| crystal | space group | system | method | remark | maximum zone-center phonon frequency (no LO-TO splitting) [cm⁻¹] | expt. |
|---|---|---|---|---|---|---|
| LiF | Fm-3m | at 5 GPa | PET-OMAD-S (machine-learned potential) | without LO-TO splitting | 313 | LiF (Fm-3m) at ambient pressure: highest zone-centre phonon = 305.2 cm⁻¹ |
| TaZrC2 | R-3m | - | PBEsol | without LO-TO splitting | 695 | - |
| Mo2TaC2N | P-3m1 | - | PBEsol | without LO-TO splitting | 695 | - |
| MoP | P-6m2 | - | PBE | without LO-TO splitting | 398 | highest zone-centre phonon = 409 cm⁻¹ (single crystal, Raman at room temperature) |